In2Ga3AlN6 [P3m1]
functional: r2SCAN
remark: without LO-TO splitting
highest-frequency Γ mode without LO–TO splitting: 801 cm^-1

GaMg₆LiO₈ [P4/mmm]
functional: MACE-MPA-0 (machine-learned potential)
V/N: 9.6 Å3/atom

TiNbSi₂ [Cmmm]
functional: LAK
electronic DOS in a window of about ±0.2 eV centered on the Fermi energy: 0.449 states/eV per atom

MoHfO₅ [Pmn2₁], +2.4% uniaxial strain along [010]
functional: HSE06@PBE
computed Eg: 2.36 eV

TaP [I4₁md], -1.5% uniaxial strain along [100]
functional: PET-OMAD-S (machine-learned potential)
remark: without LO-TO splitting
highest-frequency Γ mode without LO–TO splitting: 396 cm^-1
expt.: unstrained TaP (non-centrosymmetric body-centred tetragonal (NbAs type), I41md): highest zone-centre phonon 410.9 cm⁻¹ (single crystal, 300 K, polarized micro-Raman)

ScLiS₂ [R3̄m], -1% biaxial strain in the (0001) plane
functional: PET-OMAD-S+D3(BJ) (machine-learned potential)
strain energy: 1.574 meV atom⁻¹
mean in-plane stress (negative in compression): -1.560 GPa

Ta₂YLuO₈ [C2]
functional: PBE
B0: 150 GPa

SnCdSTe [P4/mmm]
functional: PET-OMat-S (machine-learned potential)
B0: 48 GPa

GeSi₂ [Cm], +2% uniaxial strain along [010], other dimensions held
functional: PET-OMAD-S (machine-learned potential)
strain energy: 3.796 meV atom⁻¹
uniaxial stress (tension positive): 2.858 GPa

Zn₂MgSe₃ [Imm2], +3% uniaxial strain along [001]
functional: PET-OMat-S (machine-learned potential)
strain energy: 2.874 meV atom⁻¹
uniaxial stress (tension positive): 1.289 GPa

Ta₂SiSe₂, free-standing 2D crystal, on the lattice of Ta2SiS2
functional: LDA
electronic DOS in a window of about ±0.2 eV centered on the Fermi energy: 0.330 states/eV per atom

WNb₂CN₂ [I4mm]
functional: SevenNet-l3i5 (machine-learned potential)
lowest zone-center optical phonon frequency (negative if imaginary): 31.20 cm^-1